First-principles data

At the B3LYP level, CaCl2-type calcium dibromide (+1.2% isotropic strain within the (100) plane) shows a calculated E<sub>g</sub> (direct) of 6.227 eV.
At the HSE06 hybrid DFT level, Pb<sub>6</sub>SnS<sub>7</sub> (space group R-3, No. 148) (ε_[11-20] = -1%, uniaxial) shows a calculated E<sub>g</sub> (direct) of 0.533 eV.
According to HSE03, AlGa<sub>2</sub>As<sub>3</sub> (space group P3m1, No. 156) has a calculated E<sub>g</sub> (direct) of 1.486 eV.
At the DFT (PBEsol) level, BaTiO<sub>2</sub>S (space group Pmm2, No. 25) (-2.4% isotropic strain within the (010) plane) shows a calculated E<sub>g</sub> (direct) of 1.506 eV.
At the B3LYP level, ordered CaHf<sub>0.5</sub>Zr<sub>0.5</sub>S<sub>3</sub> (space group R3, No. 146) shows a calculated E<sub>g</sub> (direct) of 2.877 eV.
According to PBE+D3, Si<sub>2</sub>CO<sub>6</sub> (space group C2, No. 5) has a calculated E<sub>g</sub> (direct) of 6.274 eV.
At the r2SCAN meta-GGA level, ordered Ge<sub>0.2</sub>Si<sub>0.8</sub> (space group Cm, No. 8) shows a calculated E<sub>g</sub> (direct) of 1.139 eV.
At the DFT-LDA level, cubic CaTiO3 (space group Pm-3m) shows a calculated E<sub>g</sub> (direct) of 2.235 eV. Experiment gives CaTiO3 (orthorhombic perovskite, Pnma) a smallest direct gap of 3.5 eV (Gamma-Gamma, approximate).
At the r2SCAN+rVV10 level, CdI2-type magnesium diiodide (-0.8% isotropic strain within the (0001) plane) shows a calculated E<sub>g</sub> (direct) of 4.544 eV.
At the HSE06@PBE level, Mo4SSe7 (space group P3m1) (+1% biaxial strain in the (0001) plane, other dimensions held) shows a calculated E<sub>g</sub> (direct) of 1.489 eV.
At the HSEsol level, YAlO3 (space group R-3c) shows a calculated E<sub>g</sub> (direct) of 6.781 eV.
According to rVV10, Sn4S2TeSe (space group Pm) has a calculated E<sub>g</sub> (direct) of 0.739 eV.
According to HSE06 hybrid DFT, WO3 (space group P-421m) has a calculated E<sub>g</sub> (direct) of 2.325 eV. In experiments on WO3 (P21/c), the smallest direct gap is 3.5 eV (direct optical gap, photoelectrochemical).
According to HSE06 hybrid DFT, MgCdPI (space group P3m1) has a calculated E<sub>g</sub> (direct) of 1.172 eV.
According to HSE06@PBE, gallium(III) nitride (space group P-6m2, No. 187) has a calculated E<sub>g</sub> (direct) of 2.989 eV. Measurements on GaN (hexagonal, P63mc) find a band gap of 3.4 eV.
According to HSE06@PBE, a two-dimensional crystal of CdInAlSe<sub>4</sub> has a calculated E<sub>g</sub> (direct) of 1.241 eV.
According to HSE06@PBE, gamma-phosphorus(V) nitride (space group Imm2, No. 44) (under biaxial strain of -3.6% in the (001) plane, other dimensions fixed) has a calculated E<sub>g</sub> (direct) of 4.510 eV.
At the DFT (PBE) level, BC<sub>2</sub>N (space group P222<sub>1</sub>, No. 17) (under biaxial strain of -2.4% in the (010) plane, other dimensions fixed) shows a calculated E<sub>g</sub> (direct) of 2.169 eV.
According to GW (G0W0@PBE), gallium(III) phosphide (space group R-3m, No. 166) (+2% isotropic strain within the (11-20) plane) has a calculated E<sub>g</sub> (direct) of 1.788 eV. Experimentally, unstrained GaP (phase not stated) has a smallest direct gap of 2.77 eV (4 K).
At the DFT-LDA level, TiO2 (space group P3121) shows a calculated E<sub>g</sub> (direct) of 3.597 eV. When TiO2 (anatase, I41/amd) is measured, the smallest direct gap is 3.98 eV (experiment quoted from earlier work).
According to PBE0@PBE, Na<sub>2</sub>Ba<sub>6</sub>BiAsO<sub>12</sub> (space group R-3, No. 148) has a calculated E<sub>g</sub> (direct) of 4.546 eV.
According to PBEsol0, NaYAsBr (space group R3m, No. 160) (pressure: 6 GPa) has a calculated E<sub>g</sub> (direct) of 3.184 eV.
At the DFT (PBE) level, GeSiN2O (space group Cm) (-1.5% biaxial strain in the (001) plane, other dimensions held) shows a calculated E<sub>g</sub> (direct) of 4.087 eV.
At the HSE06@PBE level, InGa<sub>3</sub>Al<sub>2</sub>N<sub>6</sub> (space group P-4m2, No. 115) (-2.25% isotropic strain within the (110) plane) shows a calculated E<sub>g</sub> (direct) of 2.572 eV.
At the PBE0@PBE level, Ba<sub>3</sub>Sn<sub>2</sub> (space group P4<sub>3</sub>2<sub>1</sub>2, No. 96) (ε_[001] = -1%, uniaxial) shows a calculated E<sub>g</sub> (direct) of 1.615 eV.
At the DFT (PBE) level, hexagonal WSi2 (space group P6222) (remark: doubtful: the gap is so narrow that the bands may be crossed or inverted) shows a calculated E<sub>g</sub> (direct) of 0.643 eV.
At the r2SCAN meta-GGA level, GeTeO<sub>4</sub> (space group Cmmm, No. 65) shows a calculated E<sub>g</sub> (direct) of 1.888 eV.
According to HSE06 hybrid DFT, MgSiN2 (space group P-6m2) has a calculated E<sub>g</sub> (direct) of 1.947 eV. When MgSiN2 (Pna21) is measured, the smallest direct gap is 6.35 eV (film, optical transmittance).
According to PBE0@PBE, ordered Ge<sub>0.5</sub>Si<sub>0.5</sub>O<sub>2</sub> (space group P2<sub>1</sub>, No. 4) (+1.6% axial strain along [001] at fixed cross-section) has a calculated E<sub>g</sub> (direct) of 6.884 eV.
According to RPBE, LaYTa<sub>2</sub>O<sub>8</sub> (space group C2, No. 5) has a calculated E<sub>g</sub> (direct) of 4.186 eV.
According to DFT-LDA, ordered MgSe<sub>0.75</sub>S<sub>1.25</sub> (space group P1, No. 1) has a calculated E<sub>g</sub> (direct) of 0.526 eV.
At the SCAN level, ordered Mg<sub>0.75</sub>Zn<sub>0.25</sub>O (space group Pm-3m, No. 221) (under biaxial strain of +1.6% in the (001) plane, other dimensions fixed) shows a calculated E<sub>g</sub> (direct) of 3.978 eV.